Within DFT (PBE), anti-Ruddlesden-Popper Ca₄Sb₂O is found to have a density of 3.85 g/cm^3, a signed distance to the hull of all other phases (positive above) of -80 meV per atom and a cohesive energy per atom of 3.94 eV atom⁻¹.

NaTlSe₂ (R-3m) was studied in HSEsol, where its calculated minimum direct band gap equals 0.99 eV, its density equals 6.52 g/cm^3 and its signed distance to the hull of all other phases (positive above) equals 39 meV per atom.

NbVCN (P-3m1) was studied in r2SCAN meta-GGA, where its mean atomic volume equals 9.9 A^3/atom.

TiVO₃ (R3c) (transition: Néel) was studied in r2SCAN+U fit to orders, Monte Carlo, where its antiferromagnetic ordering temperature T_N by total-energy mapping equals 170 K.

PrMgPt (P-62m) was studied in r2SCAN meta-GGA (remark: 4f moments left out), where its magnetic moment equals 0.00 μB per atom.

FeGa₂SiO₆ (P-1) was studied in DFT (PBE), where its ΔE_f equals -1.86 eV atom⁻¹.

Within DFT (PBE), PbVO2F3 (Cc) is found to have a ΔE_f of -2.39 eV atom⁻¹.

LiSGaF (LiSrGaF₆) was studied in DFT (PBE), where its ΔE_f equals -3.17 eV atom⁻¹.

Within a Pourbaix diagram (r2SCAN, with tabulated energies of ions and oxides), BiO2 (P42/mnm) is found to have a maximum aqueous decomposition free energy ΔG_pbx between 0.9 and 1.5 V at pH 2 of 0.26 eV atom⁻¹.

sulvanite copper niobium selenide was studied in HSE06 hybrid DFT, where its calculated minimum direct band gap equals 2.70 eV. In the lab, it shows a smallest direct gap of 2.45 eV (powder, optical absorption).

Be₂SiS₄ (I-42m) was studied in r2SCAN meta-GGA, where its density equals 2.42 g/cm^3, its signed distance to the hull of all other phases (positive above) equals 42 meV per atom and its cohesive energy per atom equals 4.42 eV atom⁻¹.

Cs₃ScF₆ (cesium hexafluoroscandate) (R-3c) was studied in r2SCAN meta-GGA, where its ΔE_f equals -3.54 eV atom⁻¹.